{"compound": "BiTa₃", "space_group": "Pm3̄n, cubic", "method": "r²SCAN+rVV10", "volume per atom [A^3/atom]": 18.9}
{"compound": "wolframite-type magnesium molybdate", "method": "r²SCAN", "volume per atom [A^3/atom]": 10.9, "experiment": "MgMoO4 (C2/m): volume 13.23 Å³/atom (293 K, diffraction)"}
{"compound": "PdB", "space_group": "Fm3̄m, cubic", "method": "r²SCAN", "volume per atom [A^3/atom]": 11.2}
{"compound": "MnAl", "space_group": "P42/mmc", "method": "r²SCAN", "volume per atom [A^3/atom]": 13.8}
{"compound": "CaMnTiN3", "space_group": "Pnma", "method": "r²SCAN", "volume per atom [A^3/atom]": 11.6}
{"compound": "SnSrO", "space_group": "P2₁/m, monoclinic", "method": "r²SCAN", "volume per atom [A^3/atom]": 24.2}
{"compound": "AlLaCa₃As₄", "space_group": "Pnnm, orthorhombic", "method": "r²SCAN", "volume per atom [A^3/atom]": 26.2}
{"compound": "FeSrSi₂O₆", "space_group": "P6₃/mcm, hexagonal", "method": "r²SCAN+U", "volume per atom [A^3/atom]": 11.7}
{"compound": "Pd₈Si", "space_group": "I4/mmm, tetragonal", "method": "r²SCAN", "volume per atom [A^3/atom]": 14.5}
{"compound": "NiLu₃Gd₃Ca₄Ba₃Te₁₂", "space_group": "R3, rhombohedral", "method": "r²SCAN", "volume per atom [A^3/atom]": 33.6}
{"compound": "CoAl2Mo8S20", "space_group": "P-3m1", "method": "GGA-PBEsol", "volume per atom [A^3/atom]": 17.7}
{"compound": "La₂Sr₃Sb₄", "space_group": "P4₁2₁2, tetragonal", "method": "r²SCAN", "volume per atom [A^3/atom]": 35.1}
{"compound": "AlCo₅", "space_group": "Cmmm, orthorhombic", "method": "r²SCAN", "volume per atom [A^3/atom]": 11.3}
{"compound": "Sr3FeSbO7", "space_group": "I4mm", "method": "r²SCAN+U", "volume per atom [A^3/atom]": 13.7}
{"compound": "Sn₂ZnAgTa₂TiGe", "space_group": "P4bm, tetragonal", "method": "r²SCAN", "volume per atom [A^3/atom]": 18.8}
{"compound": "Ca3Hf2Ge", "space_group": "Pc", "method": "r²SCAN", "volume per atom [A^3/atom]": 30.9}
{"compound": "Al₅Sb₄P", "space_group": "Pna2₁, orthorhombic", "method": "r²SCAN+rVV10", "volume per atom [A^3/atom]": 27.1}
{"compound": "Sc2InO2", "space_group": "I4/mmm", "method": "r²SCAN", "volume per atom [A^3/atom]": 17.5}
{"compound": "Mn3RuGaSb5", "space_group": "P3m1", "method": "r²SCAN+rVV10", "volume per atom [A^3/atom]": 21.7}
{"compound": "ReWC₂", "space_group": "R3̄m, rhombohedral", "method": "r²SCAN", "volume per atom [A^3/atom]": 12.0}
{"compound": "RuRh₂Te₆", "space_group": "Cm, monoclinic", "method": "r²SCAN+rVV10", "volume per atom [A^3/atom]": 23.7}
{"compound": "PtTiF7", "space_group": "C2/c", "method": "r²SCAN+rVV10", "volume per atom [A^3/atom]": 13.0}
{"compound": "tellurium(VI) oxide (TeO₃)", "space_group": "Pm3̄m, cubic", "method": "r²SCAN+rVV10", "volume per atom [A^3/atom]": 13.3, "experiment": "TeO3 (R-3c): volume 11.27 Å³/atom (diffraction)"}
{"compound": "AuFeCs₂Cl₆", "space_group": "I4/mmm, tetragonal", "method": "r²SCAN+U+rVV10", "volume per atom [A^3/atom]": 27.1}
{"compound": "Bi₂CaSiO₆", "space_group": "P2₁/c, monoclinic", "method": "r²SCAN+rVV10", "volume per atom [A^3/atom]": 14.2}
{"compound": "AlCaC₂", "space_group": "P3̄1m, trigonal", "method": "r²SCAN+rVV10", "volume per atom [A^3/atom]": 13.1}
{"compound": "Cr₂Si", "space_group": "P6̄2m, hexagonal", "system": "no spin", "method": "r²SCAN", "volume per atom [A^3/atom]": 11.7}
{"compound": "Os₃Mn", "space_group": "P6₃/mmc, hexagonal", "method": "r²SCAN", "volume per atom [A^3/atom]": 13.6}
{"compound": "ScFeZn₂O₅", "space_group": "P3m1, trigonal", "method": "r²SCAN+U", "volume per atom [A^3/atom]": 11.6}
{"compound": "Bi₂InCdBa", "space_group": "R3̄m, rhombohedral", "method": "r²SCAN", "volume per atom [A^3/atom]": 36.5}
{"compound": "BiNi₂", "space_group": "Pmma, orthorhombic", "method": "r²SCAN+rVV10", "volume per atom [A^3/atom]": 19.2}
{"compound": "Fe4Ru7CuSn4", "space_group": "P-43m", "method": "r²SCAN", "volume per atom [A^3/atom]": 14.7}